SrMgAu2Si2 (space group P-3m1) was studied in optPBE-vdW, where its volume equals 20.9 Å³/atom.

Fe2Ga2S5 (space group P-3m1) was studied in rVV10 (remark: not the ground state), where its volume equals 19.3 Å³/atom.

NaAg<sub>3</sub>HfS<sub>4</sub> (space group P-43m, cubic) was studied in PBEsol, where its volume equals 24.3 Å³/atom.

CaZnPN (space group P4/nmm) was studied in revTPSS, where its volume equals 15.5 Å³/atom.

ScSi2 (space group I41/amd) was studied in PET-OMat-S (machine-learned potential), where its volume equals 17.4 Å³/atom. As measured, ScSi2 (P6/mmm) has a volume of 15.02 Å³/atom (diffraction).

Within r2SCAN, BaCaBiAsO<sub>6</sub> (space group R3, rhombohedral) is found to have a volume of 13.8 Å³/atom.

Within PET-OMAD-S (machine-learned potential), Ba<sub>2</sub>ZrPdO<sub>6</sub> (space group Fm-3m, cubic) is found to have a volume of 13.5 Å³/atom.

In<sub>2</sub>Al<sub>2</sub>N<sub>3</sub>P (space group Pmm2, orthorhombic) was studied in LDA, where its volume equals 14.6 Å³/atom.

TaMo<sub>2</sub>SiC<sub>4</sub> (space group P3m1, trigonal) was studied in HSE12, where its volume equals 12.0 Å³/atom.

L21 TiNi<sub>2</sub>Sn was studied in optB88-vdW, where its volume equals 14.3 Å³/atom. Experiment gives it a volume of 14.11 Å³/atom (diffraction).

ScNiPdIn (space group F-43m, cubic) was studied in r2SCAN, where its volume equals 16.3 Å³/atom.

Sc<sub>3</sub>Zr (space group P4/mmm, tetragonal) was studied in r2SCAN, where its volume equals 24.5 Å³/atom.

ScCuO<sub>2</sub> (space group C2/m, monoclinic) was studied in vdW-DF-C09, where its volume equals 12.6 Å³/atom. Measurements on ScCuO2 (P63/mmc) find a volume of 12.79 Å³/atom (250 K, diffraction).

V<sub>2</sub>Ni<sub>2</sub>PtPd (space group Pmm2, orthorhombic) (-1% (100) biaxial strain) was studied in CHGNet 0.3.0 (machine-learned potential), where its volume equals 13.0 Å³/atom.

Within r2SCAN, BaPd<sub>2</sub>Sn<sub>2</sub> (space group C2/m, monoclinic) (+0.8% [100] uniaxial strain) is found to have a volume of 25.4 Å³/atom.

Within SevenNet-0 (machine-learned potential), MgHgO<sub>2</sub> (space group R-3m, rhombohedral) (-1.2% [0001] uniaxial strain) is found to have a volume of 13.9 Å³/atom.